Computed values

compound; symmetry; case; method; volume per atom [Å^3/atom]; measured
hocartite (SnFeAg2S4); -; -; r²SCAN; 22.9; volume = 22.57 Å³/atom (diffraction)
Zn0.25Mg0.75TiO3; R-3; random alloy; r²SCAN; 10.2; -